Computed values

According to r2SCAN, La2ScInO6 (P21/c) (at 3 GPa) has a V/N of 13 A^3/atom.
According to MS-B86bl, C3Cr2Y2 (C2/m, #12) ((001)-plane biaxial strain: -2%) has an average DOS within approximately ±0.2 eV of the Fermi level of 0.549 states/eV per atom, an energy difference ΔE with respect to the unstrained lattice of 8.897 meV per atom and a mean in-plane stress σ_∥ (positive = tensile) of -5.425 GPa.
According to SOGGA, PdTa2 (I4/mcm, #140) (at the lattice parameters of Ta2Ni) has an average DOS within approximately ±0.2 eV of the Fermi level of 0.893 states/eV per atom.
According to PBEsol+DMFT, KO3Ru (Pm-3m, #221) has a largest long-lived d-shell local moment in the paramagnetic state of 0.705 μB, a maximum short-time (τ = 0) d-shell moment of 1.788 μB and a mass enhancement factor of 1.576.
At the PBEsol level, GaNi4Sc5 (P4/mmm, #123) (remark: doubtful) shows an average DOS within approximately ±0.2 eV of the Fermi level of 0.648 states/eV per atom.
According to DD-r²SCANH, B2NiO6Si (R-3, #148) has a theoretical band gap of 7.5 eV.
According to LDA, AsAuKLi (R3m, #160) has an average DOS within approximately ±0.2 eV of the Fermi level of 0.066 states/eV per atom.
According to PBEsol, Au2Cu (Cmcm, #63) ((001)-plane biaxial strain: -1%) has an average DOS within approximately ±0.2 eV of the Fermi level of 0.269 states/eV per atom, an energy difference ΔE with respect to the unstrained lattice of 1.644 meV per atom and a mean in-plane stress σ_∥ (positive = tensile) of -1.655 GPa.
According to MACE-MPA-0 (machine-learned potential), LiRhSe2 (R-3m) has a V/N of 19 A^3/atom.
According to PBEsol, C3Ta2Zr2 (C2/m, #12) (strained +4.5% in shear between [001] and [010]) has an average DOS within approximately ±0.2 eV of the Fermi level of 0.287 states/eV per atom, an energy difference ΔE with respect to the unstrained lattice of 13.89 meV per atom and a shear stress of 7.380 GPa.
At the PET-OMAD-S (machine-learned potential) level, ordered In0.75Ga0.25P0.75Sb0.25 (Cm, #8) shows an arithmetic mean of the Voigt and Reuss shear moduli of 26.35 GPa, an aggregate Young's modulus Y (VRH) of 68.75 GPa, a Poisson's ratio from the Hill-averaged bulk and shear moduli of 0.305, a Vickers hardness predicted by an empirical model of 3.979 GPa, a polycrystalline longitudinal elastic wave velocity v_l of 4.320 km s⁻¹ and an aggregate shear-wave velocity V_S of 2.290 km s⁻¹.
At the vdW-DF-C09 level, AlNaSiTe4 (I-4, #82) (remark: without LO-TO splitting) shows a highest optical phonon frequency at Γ of 362 cm⁻¹.
At the SevenNet-l3i5+D3(BJ) (machine-learned potential) level, Ba4Zr3O10 (I4/mmm) shows a ΔE_f of -3.3 eV per atom.
According to r2SCAN, As5PSc6 (C2/m, #12) has an average DOS within approximately ±0.4 eV of the Fermi level of 0.118 states/eV per atom.
According to r2SCAN, SnTi3 (P63/mmc, #194) (at the lattice parameters of Hf3Sn) has an average DOS within approximately ±0.2 eV of the Fermi level of 1.312 states/eV per atom.
According to MACE-MPA-0 (machine-learned potential), Pt12Ag3Sn (P4/mmm) (remark: without LO-TO splitting) has a highest optical phonon frequency at Γ of 175 cm⁻¹.
According to CAM-B3LYP, Fr2TeCl6 (Fm-3m) (+2.4% biaxial strain in the (110) plane) has an energy at which optical absorption first reaches 10 per micrometre of 6.356 eV, a reflectivity at 589 nm of 7.371 %, an index of refraction at 589 nm of 1.745, an extinction coefficient at 589 nm of 0.000, an index of refraction at 193 nm of 2.674 and an extinction coefficient at 193 nm of 0.263.
At the vdW-DF2 level, Ag2Co2In3Sb3 (P3m1, #156) (8 GPa) shows a V/N of 22 A^3/atom.
According to PBEsol, Cs2AgAuCl6 (I4/mmm) (+2.4% uniaxial strain along [001]) (remark: doubtful) has a static ε_r of 14.
According to PET-OMat-S (machine-learned potential), V8Zn (I4/mmm, #139) (remark: without LO-TO splitting) has a highest optical phonon frequency at Γ of 277 cm⁻¹.
At the HSE06@PBE level, I6K2Pt (P4/mnc, #128) shows a theoretical band gap of 1.4 eV. Experiment gives it an optical gap of 1.36 eV (powder).
At the r2SCAN level, Cu3In8Ir (Pm-3m, #221) (1.5 GPa) (remark: doubtful) shows an average DOS within approximately ±0.4 eV of the Fermi level of 0.395 states/eV per atom.
At the LDA level, Ca3O8V2 (C2/m, #12) shows a theoretical E_g^dir of 3.511 eV. In experiments on Ca3O8V2 (R3c), the optical gap is 3.5 eV (fundamental absorption boundary, optical absorption).
At the N12 level, Zn5Ir6Al (Immm) shows a V/N of 13 A^3/atom.